r2SCAN gives LaMn2Si2 (lanthanum manganese silicide) [No. 139] (no spin) a volume per atom of 16.8 Å^3/atom. Experiment gives LaMn2Si2 (I4/mmm) a volume of 18.03 Å³/atom (diffraction).
HSE06 predicts that AlTeI [No. 58] has a volume per atom of 43.1 Å^3/atom.
r2SCAN predicts that DyTl3 [Pm-3m] has a volume per atom of 26.3 Å^3/atom.
r2SCAN predicts that Ni2TaGa intermetallic [No. 225] has a volume per atom of 13.0 Å^3/atom. In experiments on Ni2TaGa (Fm-3m), the volume is 13.05 Å³/atom (diffraction).
r2SCAN predicts that PrNi2Sb2 (praseodymium nickel antimonide) [No. 129] has a volume per atom of 19.9 Å^3/atom.
r2SCAN+rVV10 predicts that CaEu2Ga intermetallic [No. 123] has a volume per atom of 33.6 Å^3/atom.
r2SCAN predicts that CaNi4P3 (calcium nickel phosphide) [No. 123] has a volume per atom of 13.2 Å^3/atom.
r2SCANh gives β-VTeO4 a volume per atom of 13.5 Å^3/atom. In experiments on it, the volume is 12.78 Å³/atom (diffraction).